DFT results

| Compound | Space group | System | expt. | Method | Remark | Result |
|---|---|---|---|---|---|---|
| BaGeSe2 | Cc | (010) surface | - | r²SCAN+rVV10 | - | surface energy 0.18 J/m² |
| Y2Bi4O8Te | No. 123 | temperature: 900, bands: hse06, carriers: electrons, doping: 19 | - | AMSET without the carriers' screening of phonons (r²SCAN's bands fitted to HSE06's, with spin-orbit coupling) | - | Seebeck coefficient with 10¹⁹ electrons per cm³ at 900 K by AMSET -274 μV/K; peak power factor with electrons at 900 K by AMSET 2.6 μW/(cm K²); peak power factor with electrons at 900 K by AMSET along the best axis 3.6 μW/(cm K²); ratio of the best axis's peak power factor with electrons at 900 K by AMSET to the worst axis's at that doping 5.6; peak figure of merit with electrons at 900 K for an assumed lattice 0.20 |
| titanium tin oxide Ti3Sn11O7 | No. 4 | - | - | r²SCAN | - | bulk modulus 54 GPa |
| MgZnAsI | No. 164 | temperature: 900, bands: hse06, carriers: electrons, doping: 19 | - | r²SCAN's bands fitted to HSE06's (with spin-orbit coupling) | - | band gap of the bands used, in HSE06 with spin-orbit coupling 1.45 eV |
| Cs3Na2TlV2O8 | Pm | - | - | HSE06 | - | calculated least direct gap 5.36 eV; calculated band gap with spin-orbit coupling 4.98 eV |
| Li2Sc2O | Fd-3m | - | - | r²SCAN+rVV10 | - | energy of formation -1.11 eV per atom |
| lead(II) zirconate | No. 14 | element: Zr | - | harmonic phonons in HSE06+D3 (as a correction to r²SCAN+rVV10's) | relaxed again to an a axis 7% shorter than its try's | lowest optical phonon at Γ (negative if imaginary) by HSE06 46 cm⁻¹; highest phonon at Γ without the LO shift by HSE06 743 cm⁻¹; lowest phonon among the waves that double the cell (negative if imaginary) by HSE06 17 cm⁻¹; most imaginary phonon (negative, or 0 if there is none) by HSE06 0 cm⁻¹; top of the phonon spectrum by HSE06 750 cm⁻¹; mean phonon frequency by HSE06 327 cm⁻¹ |
| CsGaS2-mC16 | C2/c | - | volume 30.83 Å³/atom (diffraction) | r²SCAN+rVV10 | - | volume 30.1 Å³ per atom |
| LiCaCuSn2Te4 | No. 160 | - | - | HSE06 | - | volume 28.8 Å³ per atom |
| Sc2AlSi2 | Immm | spin-orbit: if heavy | - | r²SCAN | - | phonon-limited resistivity at 300 K along the best direction in r2SCAN, with any correction for spin-orbit coupling 12.54 μΩ cm; ratio of the highest to the lowest resistivity by direction in r2SCAN, with any correction for spin-orbit coupling 2.75; phonon-limited resistivity at 77 K by Ziman's formula in r2SCAN, with any correction for spin-orbit coupling 1.71 μΩ cm; rise of the phonon-limited resistivity with temperature at 300 K in r2SCAN, with any correction for spin-orbit coupling 0.408 % per K; Drude lifetime of the electrons at 300 K in r2SCAN, with any correction for spin-orbit coupling 13.3 fs; plasma energy in r2SCAN, with any correction for spin-orbit coupling 4.31 eV |
| CdZnTe2 | I-42d | (103) surface | - | r²SCAN+rVV10 | - | surface energy 0.54 J/m² |
| ordered Ba0.5Sr0.5Zn2P2 | No. 164 | - | - | r²SCANh | - | energy of formation -0.84 eV per atom |
| Y5TaMo2O16 | P2/c | - | - | r²SCAN | - | calculated band gap 1.89 eV |
| Zn2SnSb2I2 | No. 115 | - | - | r²SCAN+rVV10 | - | density 5.27 g/cm³; energy above competing phases 21 meV/atom; cohesive energy 2.50 eV/atom |
| Hg2CdZnS4 | P-42m | - | - | r²SCAN+rVV10 | - | density 6.19 g/cm³; energy above competing phases 33 meV/atom; cohesive energy 2.63 eV/atom |
| gallium aluminum phosphide Ga2AlP3 | No. 186 | - | - | r²SCAN | - | calculated band gap 2.06 eV |